Calculated properties

Calculations on tetragonal CuGaCl4 [P-42c] (temperature: 300, bands: hse06, carriers: electrons, doping: 19) with strained cells' stresses (r2SCAN+U+rVV10) yield a longitudinal modulus used as AMSET input of 31 GPa.

With r2SCAN+U, we obtain for monoclinic FeNbO4(11-1) [P2/c] a specific surface energy of 0.97 J/m2.

Calculations on monoclinic K2CdSnTeSeS2 [Cc] with r2SCANh yield a total magnetic moment per atom of 0.00 μB/atom.

With GGA-PBEsol, we obtain for tetragonal ordered Ta0.5Nb2.5Ga [P-4m2] a total magnetic moment per atom of 0.00 μB/atom.

With r²SCAN, we obtain for chalcopyrite BeSnAs2 a rigidity modulus of 47 GPa and a modulus of elasticity in tension of 114 GPa.

With r2SCAN+rVV10, we obtain for tetragonal Ca2LaY5Te8 [P4/mmm] a ρ of 5.81 g cm⁻³, a formation energy ΔEcp relative to the most competing phases of 46 meV per atom, an E_coh per atom of 4.80 eV per atom and an electronic DOS g(EF) of 0.47 per eV per atom.

With r2SCAN+rVV10, we obtain for triclinic Ga3OCl5(001) [P-1] a specific surface energy of 0.15 J/m2.

With r²SCAN, we obtain for RhSbSe [Pca21] a rigidity modulus of 75 GPa and a modulus of elasticity in tension of 187 GPa.

Calculations on monoclinic NbTe3Br [C2/c] with HSE yield a calculated minimum direct energy gap of 1.12 eV.

With G0W0@r2SCAN, we obtain for rhombohedral ordered IrSb2.25As0.75 [R3] (start: r²SCAN, carriers: holes) a G₀W₀ quasiparticle hole mass in the direction of smallest mass of 0.11 m₀, a maximum directional hole effective mass (G₀W₀) of 0.11 m₀, an assured DOS mass md* for holes from G₀W₀ of 0.10 m₀, a hole Fermi-surface complexity factor from one-shot GW of 0.9 and an assured Nv*K* for holes from single-shot GW of 0.9.

Calculations on monoclinic NdWBO6 [P21] with r2SCANh (remark: without LO-TO splitting) yield an ω_max(Γ) of 1492 cm-1.

With r²SCAN, we obtain for monoclinic SbTe4 [C2/m] a vF (rms) of 7.84 10⁵ m/s, an a-axis plasma frequency of 5.20 eV, a Drude plasma frequency for E ∥ b of 4.60 eV and a plasma frequency along the c axis of 4.12 eV.

Calculations on monoclinic V2O5 [C2/m] (temperature: 300) with Boltzmann equation in PET-MAD, on a structure that the potential relaxed and DFT didn't yield an average phonon thermal conductivity at 300 K from Boltzmann transport with an ML potential of 4.61 W/(m·K), a κL along the highest-κL direction (BTE, MLIP, 300 K) of 7.48 W/(m·K), a smallest eigenvalue of κ_lat (ML potential, phonon BTE, T = 300 K) of 1.90 W/(m·K), a κph anisotropy ratio (max/min, 300 K, MLFF + BTE) of 3.93, an average lattice thermal conductivity without isotope scattering at 300 K from the Boltzmann transport equation with a machine-learned interatomic potential of 4.62 W/(m·K) and a mode-averaged relative phonon linewidth ⟨Γ/ω⟩ (MLFF + BTE, 300 K) of 3.82 %. Experiment gives V2O5 (Pmmn) a thermal conductivity of 4.4 W/(m K) (298 K).

With strained cells' stresses (r2SCAN), we obtain for SbAs [Pnma] (temperature: 300, bands: hse06, carriers: electrons, doping: 19) a longitudinal modulus used as AMSET input of 44 GPa.

Calculations on half-Heusler YPtSb with r²SCAN yield a V/N of 23.8 Å^3/atom. Experimentally, it has a volume of 23.05 Å³/atom (diffraction).

With Meep, on r2SCAN, we obtain for Ta3B2C [Cmmm] a WGP ER (λ = 193 nm) of 26.3 dB and a wire-grid polarizer transmittance at 193 nm of 29 %.

Calculations on LiY3ZnAs4 [R3m] with r2SCAN+rVV10 yield a formation energy from the elements of -1.40 eV per atom.

With r²SCAN, we obtain for hexagonal TcSi2 [P6222] a formation energy from the elements of -0.30 eV per atom.

With r²SCAN, we obtain for MgZn2O3 [Imm2] a formation energy from the elements of -2.02 eV per atom.

Calculations on orthorhombic Mn2AsF [I212121] with r²SCAN yield a total magnetic moment per atom of 0.00 μB/atom.

With r2SCAN+rVV10, we obtain for hexagonal SnF3 [P6/mmm] a ρ of 3.44 g cm⁻³, a formation energy ΔEcp relative to the most competing phases of 212 meV per atom, an E_coh per atom of 3.96 eV per atom and an electronic DOS g(EF) of 0.24 per eV per atom.

With r²SCAN, we obtain for the (0001) surface of ZnMoN2 [P63mc] (remark: may be polar) a specific surface energy of 1.80 J/m2.

With r²SCAN, we obtain for Os12GeSi11 [P3] a ρ of 13.58 g cm⁻³, a formation energy ΔEcp relative to the most competing phases of 18 meV per atom and an E_coh per atom of 6.69 eV per atom.

Calculations on tetragonal KBaHgSbO6 [I-4m2] with r2SCAN+rVV10 yield a calculated minimum direct energy gap of 0.35 eV.

With Boltzmann equation in r2SCAN+rVV10, we obtain for monoclinic Se5S [C2] (temperature: 300) (remark: relaxed again to a volume 9% smaller than its try's) an isotropic average of the lattice thermal conductivity tensor at 300 K (Boltzmann transport, r2SCAN meta-GGA) of 1.48 W/(m·K), a lowest directional κL at 300 K (r2SCAN, phonon BTE) of 0.69 W/(m·K), a ratio of maximum to minimum directional lattice thermal conductivity at 300 K from the Boltzmann transport equation with the r2SCAN functional of 4.24, a mean relative spectral width of the phonon modes at 300 K from Boltzmann transport theory at the r²SCAN level of 3.08 % and a coherence fraction κC/(κP + κC) at 300 K from r2SCAN BTE calculations of 7.04 %.

With HSE, we obtain for ilmenite MgSnO3 (temperature: 300) a lattice thermal conductivity along the most conductive direction at 300 K from the Boltzmann transport equation with HSE06 of 13.43 W/(m·K), an isotropic average of κl at 300 K in the absence of isotopic disorder (HSE06 Boltzmann transport calculation) of 13.39 W/(m·K), a four-phonon scattering rate normalized to the total rate for heat-carrying phonons at 300 K (BTE at the HSE06 level) of 3.8 %, a HSE06 BTE mean free path Λ50 at 50% thermal conductivity accumulation at 300 K of 85.5 nm, a phonon thermal conductivity along a at 300 K from the BTE with HSE06 force constants of 13.43 W/(m·K) and a lattice thermal conductivity along the b axis at 300 K from the Boltzmann transport equation with HSE06 of 13.43 W/(m·K). Experimentally, MgSnO3 (phase not stated) has a thermal conductivity of 0.0808 W/(cm K) (321.7 K, bulk density 5.18 g/cm3, water absorption 0.26%).

With r²SCAN, we obtain for monoclinic ZnGaAlGeN4(230) [Pc] a specific surface energy of 2.03 J/m2.

With GGA-PBEsol, we obtain for orthorhombic Ni2GaAs [Pmn21] a V/N of 13.2 Å^3/atom.

Calculations on tetragonal SrO2 [I4/mmm] with PBE0 (remark: without LO-TO splitting) yield an ω_max(Γ) of 978 cm-1. When SrO2 (I4/mmm) is measured, the highest zone-centre phonon is 865 cm⁻¹ (powder, Raman).

Calculations on orthorhombic LiBi2 [Pnnm] with r²SCAN yield a ρ of 8.11 g cm⁻³, an E_coh per atom of 2.19 eV per atom and an electronic DOS g(EF) of 0.358 per eV per atom.

With a learned potential, Reuss's bound at 300 K, on a structure that the potential relaxed and DFT didn't, we obtain for Cu4AgCd2 [R-3] a MLIP-predicted bulk modulus (Reuss average) at 300 K of 97.3 GPa.

Calculations on russellite Bi2WO6 with G0W0 with spin-orbit coupling yield a calculated band gap of 3.66 eV.